DFT results

r2SCAN gives elpasolite Cs2KAlF6 [Fm-3m, #225] a total magnetic moment per atom of 0.00 μ_B/atom.
r2SCAN predicts that ScMgFe2Ir4 [P4/mmm, #123] has a maximum local moment m_max of 3.52 μB, a saturation magnetisation μ_0M_s of 0.91 T, an abs(P(EF)) of 80 % and an energy by which FM order is favored over the best competing order of 154 meV per magnetic atom.
r2SCAN+rVV10 gives CdZn3S4 [P-43m, #215] a total magnetic moment per atom of 0.00 μ_B/atom.
PBEsol predicts that a (110)-oriented CsCl-type ruthenium monosilicide surface has a surface energy of 1.90 J m-2.
r2SCAN predicts that a (10-14)-oriented SrCaO2 surface [R-3m, #166] has a surface energy of 0.67 J m-2.
r2SCAN+D4 predicts that antimony selenide bromide (SbSeBr) [P2_1/m, #11] has a density of 5.14 g/cm3 and an E_compound − E_competing phases of 23 meV atom⁻¹. As measured, SbSeBr (Pnma) has a density of 5.57 g/cm³ (298 K, X-ray).
r2SCAN gives Sr2Lu4Si9CN16 [Cm, #8] an average volume per atom of 12.3 Å3/atom.
r2SCAN+rVV10 predicts that Sr3Pt2Sb2I [R-3m, #166] has a bulk elastic modulus of 51 GPa.
r2SCAN+rVV10 predicts that ScHfP2 [P4/nmm, #129] has a ΔEf of -1.58 eV/atom.
r2SCAN predicts that Zn3Ge5Re4O6N10 [R3m, #160] has a total magnetic moment per atom of 0.00 μ_B/atom.
r2SCAN+rVV10 gives KGaGe4Se10 [I-4, #82] a total magnetic moment per atom of 0.00 μ_B/atom.
r2SCAN+rVV10 predicts that Cs3Bi2Ta3O12 [R-3m] has an average volume per atom of 20.1 Å3/atom.
G0W0 from r2SCAN predicts that HoWO4Cl [C2/m, #12] (remark: 4f levels left out) has a minimum direct G0W0 band gap (r2SCAN starting point) of 6.43 eV and a difference between the direct and fundamental band gaps (G0W0 from r2SCAN) of 0.35 eV.
r2SCAN gives ThRu2Ge2 [I4/mmm, #139] an average formation energy E_f for a vacancy set of 2.41 eV.
r2SCAN+U gives beta-BiFeO3 [Pnma] a density of 8.64 g/cm3 and an E_compound − E_competing phases of 23 meV atom⁻¹. Measurements on BiFeO3 (R3c) find a density of 8.4 g/cm³.
r2SCAN predicts that G-phase V6Ni16Si7 has a ΔEf of -0.50 eV/atom.
r2SCAN gives H at an interstitial site in LuGa3 [P6_3/mmc, #194] a binding energy of a single interstitial H atom of -0.68 eV, an excess volume of the cell with one added H atom over the pristine cell of 2.7 Å3 and a H-induced change in net cell magnetic moment (one atom added) of 0.00 μB.
r2SCAN+rVV10 predicts that LuScSb2 [R-3m, #166] has a total magnetic moment per atom of 0.00 μ_B/atom.
r2SCAN+D4 gives Al2ZrTe4 [P-3m1, #164] a density of 5.10 g/cm3, an E_compound − E_competing phases of 129 meV atom⁻¹ and a DOS at EF of 0.20 per eV per atom.
r2SCAN gives HfZrOs4Si2 [P4/mmm, #123] a bulk elastic modulus of 267 GPa.
r2SCAN+rVV10 predicts that Ge2TeSe [R3m, #160] has a ΔEf of -0.10 eV/atom.
HSE06 predicts that In2SnO5 [Pnma, #62] has a ΔEf of -1.57 eV/atom.
a hybrid's calculation of manganese's light (HSE06 ΔSCF on r2SCAN+U's structure, scaled to measurement) gives MgCdAuI5 [C2/m, #12] (ion: Mn2+) a Mn²⁺ photoluminescence (PL) energy of 1.79 eV.
r2SCAN predicts that selenium monosulfide (SeS) [R-3, #148] has a modulus of rigidity (G) of 5 GPa and a Young's modulus of 12 GPa.
r2SCAN+rVV10 predicts that AgGaP2S6 [C2] has a modulus of rigidity (G) of 19 GPa and a Young's modulus of 48 GPa.
r2SCAN predicts that LaNi2Ge2 [I4/mmm] has a density of 7.70 g/cm3, an E_compound − E_competing phases of -26 meV atom⁻¹, a cohesion energy of 4.90 eV/atom and a DOS at EF of 0.79 per eV per atom.
r2SCAN+rVV10 gives the (110) surface of CsGaSe2-mC16 [C2/c] a surface energy of 0.20 J m-2.
r2SCAN predicts that Mg3SeS2 [Immm] has a ΔEf of -1.60 eV/atom.
r2SCAN+U+rVV10 predicts that Cu2O [Pn-3m] has an E_compound − E_competing phases of -19 meV atom⁻¹.
HSE06 predicts that CrSi2O7 [C2] has a theoretical smallest direct gap of 4.22 eV.
r2SCAN+U predicts that GdCu3Al4O12 [Im-3] has a modulus of rigidity (G) of 151 GPa and a Young's modulus of 371 GPa.
r2SCAN gives ThTaN3 [Pnma] an average volume per atom of 13.1 Å3/atom.